DFT results

When barite-type CrBaO4 is calculated with LAK, the shear modulus (isotropic average) is 19.2 GPa, the E_iso is 52.0 GPa, the isotropic Poisson's ratio is 0.352, the elastic stiffness coefficient c11 is 94.2 GPa, the elastic stiffness coefficient c12 is 51.6 GPa and the elastic stiffness coefficient c13 is 39.3 GPa.
We ran revPBE on orthoferrosilite (FeSiO3) and found that its shear modulus (isotropic average) is 32.8 GPa, its E_iso is 87.5 GPa, its isotropic Poisson's ratio is 0.332, its elastic stiffness coefficient c11 is 96.7 GPa, its elastic stiffness coefficient c12 is 56.5 GPa and its elastic stiffness coefficient c13 is 65.7 GPa. In the lab, it shows a shear modulus of 54 GPa (ferrosilite) and a Poisson's ratio of 0.28 (295 K, Voigt-Reuss-Hill average of measured elastic constants).
When CeS in Fm-3m, #225 is calculated with r2SCAN+rVV10, the shear modulus (isotropic average) is 46.2 GPa, the E_iso is 116 GPa, the isotropic Poisson's ratio is 0.252, the elastic stiffness coefficient c11 is 208 GPa, the elastic stiffness coefficient c12 is 12.5 GPa and the elastic stiffness coefficient c13 is 12.5 GPa.
When rock-salt CaTe in Fm-3m is calculated with r2SCAN, the shear modulus (isotropic average) is 26.3 GPa, the E_iso is 64.7 GPa, the elastic stiffness coefficient c11 is 89.4 GPa and the elastic stiffness coefficient c33 is 89.4 GPa.
We ran OFR2 on B1 AgBr and found that its shear modulus (isotropic average) is 10.0 GPa, its E_iso is 28.1 GPa, its isotropic Poisson's ratio is 0.406, its elastic stiffness coefficient c11 is 74.0 GPa, its elastic stiffness coefficient c12 is 37.6 GPa and its elastic stiffness coefficient c13 is 37.6 GPa. When it is measured, the shear modulus is 8.7 GPa (treated as isotropic solid), the Young's modulus is 24.7 GPa, the Poisson's ratio is 0.397 (NaCl type, polycrystal, Voigt average from single-crystal elastic constants), the C11 is 56.3 GPa (cubic, single crystal, 298 K) and the C12 is 33 GPa (rock-salt, single crystal, 300 K).
We ran vdW-DF3-opt2 on A7 Sb and found that its shear modulus (isotropic average) is 27.3 GPa, its E_iso is 66.4 GPa, its isotropic Poisson's ratio is 0.217, its elastic stiffness coefficient c11 is 95.5 GPa, its elastic stiffness coefficient c12 is 22.7 GPa and its elastic stiffness coefficient c13 is 23.2 GPa. In experiments on Sb (R-3m), the shear modulus is 19.61 GPa (polycrystal, 298 K), the Young's modulus is 78 GPa (rhombohedral), the Poisson's ratio is 0.251, the C11 is 101 GPa (α-As type), the C12 is 34.5 GPa (single crystal, 295 K) and the C13 is 29.2 GPa (single crystal, 295 K).
When alpha-Sn in Fd-3m is calculated with optB88-vdW, the shear modulus (isotropic average) is 19.7 GPa, the E_iso is 50.0 GPa, the isotropic Poisson's ratio is 0.272, the elastic stiffness coefficient c11 is 55.0 GPa, the elastic stiffness coefficient c12 is 27.5 GPa and the elastic stiffness coefficient c13 is 27.5 GPa. Experimentally, it has a C11 of 69 GPa (semiconducting form) and a C12 of 29.3 GPa (gray tin, 300 K). Experimentally, Sn (I41/amd) has a Young's modulus of 45 GPa (approximate) and a Poisson's ratio of 0.36. Experimentally, Sn (tetragonal, I41/amd) has a shear modulus of 18.4 GPa.
When B2 AlRu is calculated with PBEsol, the shear modulus (isotropic average) is 115 GPa, the E_iso is 293 GPa, the isotropic Poisson's ratio is 0.279, the elastic stiffness coefficient c11 is 340 GPa, the elastic stiffness coefficient c12 is 162 GPa and the elastic stiffness coefficient c13 is 162 GPa. As measured, AlRu (Pm-3m) has a shear modulus of 106 GPa (polycrystal, experimental column of Table 8), a Young's modulus of 271 GPa (polycrystal, experimental column of Table 8) and a Poisson's ratio of 0.28 (polycrystal, experimental column of Table 8).
We ran HSEsol on TbB4 in P4/mbm, #127 and found that its shear modulus (isotropic average) is 161 GPa, its E_iso is 377 GPa, its isotropic Poisson's ratio is 0.175, its elastic stiffness coefficient c11 is 486 GPa, its elastic stiffness coefficient c12 is 80.4 GPa and its elastic stiffness coefficient c13 is 34.1 GPa.
We ran optB88-vdW on BeAlSiO4(OH) in P21/c and found that its shear modulus (isotropic average) is 93.9 GPa, its E_iso is 233 GPa, its isotropic Poisson's ratio is 0.238, its elastic stiffness coefficient c11 is 276 GPa, its elastic stiffness coefficient c12 is 83.0 GPa and its elastic stiffness coefficient c13 is 99.0 GPa.
We ran BEEF-vdW on CaTi2O4-type Cr2MgO4 and found that its shear modulus (isotropic average) is 90.9 GPa, its E_iso is 233 GPa, its isotropic Poisson's ratio is 0.280, its elastic stiffness coefficient c11 is 337 GPa, its elastic stiffness coefficient c12 is 108 GPa and its elastic stiffness coefficient c13 is 70.1 GPa.
We ran r2SCAN on MnP-type NiSi in Pnma, #62 and found that its shear modulus (isotropic average) is 90.2 GPa, its E_iso is 232 GPa, its isotropic Poisson's ratio is 0.289, its elastic stiffness coefficient c11 is 298 GPa, its elastic stiffness coefficient c12 is 177 GPa and its elastic stiffness coefficient c13 is 99.9 GPa. Measurements on NiSi (Pnma) find a Young's modulus of 132 GPa (average in polycrystalline thin film).
When melilite-type MgCa2Si2O7 is calculated with PBEsol, the shear modulus (isotropic average) is 34.6 GPa, the E_iso is 92.3 GPa, the isotropic Poisson's ratio is 0.332, the elastic stiffness coefficient c11 is 144 GPa, the elastic stiffness coefficient c12 is 89.2 GPa and the elastic stiffness coefficient c13 is 51.4 GPa. In the lab, it shows a C11 of 175 GPa (295 K, piezoelectric resonance) and a C13 of 66 GPa (295 K, piezoelectric resonance).
When fluorapatite (Ca5P3O12F) is calculated with r2SCANh, the shear modulus (isotropic average) is 45.4 GPa, the E_iso is 118 GPa, the isotropic Poisson's ratio is 0.295, the elastic stiffness coefficient c11 is 154 GPa, the elastic stiffness coefficient c12 is 49.4 GPa and the elastic stiffness coefficient c13 is 67.7 GPa. In experiments on it, the shear modulus is 46.4 GPa (apatite, powder, natural mineral, isotropic compact, extrapolated from high pressure to full density, ultrasonic wave propagation), the Young's modulus is 120 GPa (single crystal), the Poisson's ratio is 0.27 (fluorapatite), the C11 is 150.5 GPa (fluoroapatite, single crystal), the C12 is 45 GPa (apatite) and the C13 is 63.11 GPa (ultrasonic).
We ran r2SCAN+D3 on LiIn in Fd-3m and found that its shear modulus (isotropic average) is 22.0 GPa, its E_iso is 56.4 GPa, its isotropic Poisson's ratio is 0.280, its elastic stiffness coefficient c11 is 53.8 GPa, its elastic stiffness coefficient c12 is 37.2 GPa and its elastic stiffness coefficient c13 is 37.2 GPa. Experimentally, it has a C11 of 55.89 GPa (single crystal, 293 K, ultrasonic) and a C12 of 41.69 GPa (single crystal, 293 K, ultrasonic).
When face-centered cubic Ag is calculated with revTPSS, the shear modulus (isotropic average) is 39.3 GPa, the E_iso is 107 GPa, the isotropic Poisson's ratio is 0.356, the elastic stiffness coefficient c11 is 151 GPa, the elastic stiffness coefficient c12 is 110 GPa and the elastic stiffness coefficient c13 is 110 GPa. In experiments on Ag (Fm-3m), the shear modulus is 30.3 GPa (293 K, isotropic aggregate), the Young's modulus is 75 GPa (annealed), the Poisson's ratio is 0.367 (293 K, isotropic aggregate), the C11 is 124 GPa (fcc, 298 K) and the C12 is 93 GPa (cubic, single crystal, 298 K, adiabatic).
We ran AM05 on rock salt RbCl and found that its shear modulus (isotropic average) is 7.65 GPa, its E_iso is 19.3 GPa, its isotropic Poisson's ratio is 0.264, its elastic stiffness coefficient c11 is 30.5 GPa, its elastic stiffness coefficient c12 is 5.3 GPa and its elastic stiffness coefficient c13 is 5.3 GPa. As measured, RbCl (Fm-3m) has a shear modulus of 7.8 GPa, a Young's modulus of 19 GPa (polycrystal, 298 K), a Poisson's ratio of 0.29 (cubic, 293 K, polycrystalline average calculated from single-crystal elastic data), a C11 of 36.1 GPa (single crystal, 300 K) and a C12 of 6.3 GPa (295 K).
When PtCaO3 in Cmcm, #63 is calculated with rev-vdW-DF2, the shear modulus (isotropic average) is 74.6 GPa, the E_iso is 193 GPa, the isotropic Poisson's ratio is 0.297, the elastic stiffness coefficient c11 is 345 GPa, the elastic stiffness coefficient c12 is 95.4 GPa and the elastic stiffness coefficient c13 is 65.2 GPa.
When In in I4/mmm, #139 is calculated with PBE, the shear modulus (isotropic average) is 4.26 GPa, the E_iso is 12.3 GPa, the isotropic Poisson's ratio is 0.443, the elastic stiffness coefficient c11 is 45.7 GPa, the elastic stiffness coefficient c12 is 26.6 GPa and the elastic stiffness coefficient c13 is 35.2 GPa. In experiments on it, the shear modulus is 3.68 GPa (A6), the Young's modulus is 11 GPa (face-centred tetragonal), the Poisson's ratio is 0.45 (tetragonal), the C11 is 45.1 GPa (bct, single crystal, 300 K), the C12 is 39.5 GPa (single crystal, 293 K) and the C13 is 40.5 GPa (single crystal, 293 K).
When gamma-Ni31Si12 is calculated with AM05, the shear modulus (isotropic average) is 76.9 GPa, the E_iso is 207 GPa, the isotropic Poisson's ratio is 0.347, the elastic stiffness coefficient c11 is 345 GPa, the elastic stiffness coefficient c12 is 183 GPa and the elastic stiffness coefficient c13 is 160 GPa. When Ni31Si12 (P321) is measured, the Young's modulus is 177 GPa (average in polycrystalline thin film).
When rutile SnO2 is calculated with rev-vdW-DF2, the shear modulus (isotropic average) is 86.1 GPa, the E_iso is 223 GPa, the isotropic Poisson's ratio is 0.296, the elastic stiffness coefficient c11 is 221 GPa, the elastic stiffness coefficient c12 is 156 GPa and the elastic stiffness coefficient c13 is 134 GPa. As measured, it has a shear modulus of 98 GPa (polycrystal, 293 K), a Young's modulus of 230 GPa (typical, dense ceramic), a Poisson's ratio of 0.29 (298 K), a C11 of 261.7 GPa (cassiterite (rutile structure), 298 K), a C12 of 177.2 GPa (single crystal) and a C13 of 155.5 GPa (cassiterite (rutile structure), 298 K).
When α-As2Te3 in C2/m, #12 is calculated with r2SCAN, the shear modulus (isotropic average) is 12.8 GPa, the E_iso is 31.2 GPa, the isotropic Poisson's ratio is 0.216, the elastic stiffness coefficient c11 is 23.8 GPa, the elastic stiffness coefficient c12 is 5.5 GPa and the elastic stiffness coefficient c13 is 4.2 GPa.
When mullite-type Mn2BiO5 is calculated with revTPSS, the shear modulus (isotropic average) is 71.5 GPa, the E_iso is 185 GPa, the isotropic Poisson's ratio is 0.296, the elastic stiffness coefficient c11 is 171 GPa, the elastic stiffness coefficient c12 is 107 GPa and the elastic stiffness coefficient c13 is 101 GPa.
We ran PBE0 on SnNb2C MAX phase in P63/mmc, #194 and found that its shear modulus (isotropic average) is 102 GPa, its E_iso is 259 GPa, its isotropic Poisson's ratio is 0.267, its elastic stiffness coefficient c11 is 298 GPa, its elastic stiffness coefficient c12 is 110 GPa and its elastic stiffness coefficient c13 is 138 GPa. When SnNb2C (P63/mmc) is measured, the Young's modulus is 216 GPa (211 MAX phase).
When RhAs3 in Im-3 is calculated with r2SCAN, the shear modulus (isotropic average) is 84.0 GPa, the E_iso is 207 GPa, the isotropic Poisson's ratio is 0.231, the elastic stiffness coefficient c11 is 249 GPa, the elastic stiffness coefficient c12 is 67.9 GPa and the elastic stiffness coefficient c13 is 67.9 GPa.
We ran optB86b-vdW on BiAgCs2Br6 double perovskite and found that its shear modulus (isotropic average) is 10.0 GPa, its E_iso is 26.7 GPa, its isotropic Poisson's ratio is 0.331, its elastic stiffness coefficient c11 is 45.9 GPa, its elastic stiffness coefficient c12 is 16.5 GPa and its elastic stiffness coefficient c13 is 16.5 GPa. In experiments on it, the Young's modulus is 22.6 GPa, the C11 is 40.2 GPa (single crystal, 293 K, Brillouin light scattering) and the C12 is 17.6 GPa (by inelastic x-ray scattering, on a single crystal).
When skutterudite CoAs3 in Im-3 is calculated with vdW-DF2, the shear modulus (isotropic average) is 65.6 GPa, the E_iso is 155 GPa, the isotropic Poisson's ratio is 0.181, the elastic stiffness coefficient c11 is 179 GPa, the elastic stiffness coefficient c12 is 31.9 GPa and the elastic stiffness coefficient c13 is 31.9 GPa.
We ran B3LYP on wurtzite InN and found that its shear modulus (isotropic average) is 62.4 GPa, its E_iso is 161 GPa, its isotropic Poisson's ratio is 0.293, its elastic stiffness coefficient c11 is 221 GPa, its elastic stiffness coefficient c12 is 95.5 GPa and its elastic stiffness coefficient c13 is 76.7 GPa. Experimentally, it has a C12 of 104 GPa (wurtzite, 300 K). Experimentally, InN (P63mc) has a C11 of 225 GPa (film, grazing-incidence inelastic x-ray scattering) and a C13 of 108 GPa (film, grazing-incidence inelastic x-ray scattering).
When pyrite-type PtSb2 in Pa-3 is calculated with r2SCAN, the shear modulus (isotropic average) is 70.5 GPa, the E_iso is 176 GPa, the isotropic Poisson's ratio is 0.250, the elastic stiffness coefficient c11 is 245 GPa, the elastic stiffness coefficient c12 is 53.8 GPa and the elastic stiffness coefficient c13 is 53.8 GPa. Experimentally, it has a C11 of 260 GPa (pyrite, single crystal, 298 K, ultrasonic pulse-echo) and a C12 of 68 GPa (pyrite, single crystal, 298 K, ultrasonic pulse-echo).
When hcp Co in P63/mmc is calculated with LDA, the shear modulus (isotropic average) is 134 GPa, the E_iso is 345 GPa, the isotropic Poisson's ratio is 0.291, the elastic stiffness coefficient c11 is 464 GPa, the elastic stiffness coefficient c12 is 211 GPa and the elastic stiffness coefficient c13 is 152 GPa. In experiments on it, the shear modulus is 78 GPa, the Young's modulus is 211 GPa (modulus in tension), the Poisson's ratio is 0.31 (hexagonal), the C11 is 307 GPa (hcp), the C12 is 165 GPa (hcp) and the C13 is 101.9 GPa (hexagonal, single crystal, 298 K).
We ran PBEsol on AlV2C MAX phase in P63/mmc, #194 and found that its shear modulus (isotropic average) is 142 GPa, its E_iso is 338 GPa, its isotropic Poisson's ratio is 0.194, its elastic stiffness coefficient c11 is 361 GPa, its elastic stiffness coefficient c12 is 78.5 GPa and its elastic stiffness coefficient c13 is 109 GPa. In the lab, it shows a shear modulus of 116 GPa, a Young's modulus of 277 GPa (polycrystal, sound velocity) and a Poisson's ratio of 0.2 (211 MAX phase).
When KTaO3 in Pm-3m is calculated with r2SCANh, the shear modulus (isotropic average) is 139 GPa, the E_iso is 344 GPa, the isotropic Poisson's ratio is 0.234, the elastic stiffness coefficient c11 is 476 GPa, the elastic stiffness coefficient c12 is 85.9 GPa and the elastic stiffness coefficient c13 is 85.9 GPa. In the lab, it shows a shear modulus of 124 GPa, a Young's modulus of 316 GPa, a Poisson's ratio of 0.27, a C11 of 434.4 GPa (cubic perovskite, single crystal, Brillouin scattering) and a C12 of 102.7 GPa (cubic perovskite, single crystal, Brillouin scattering).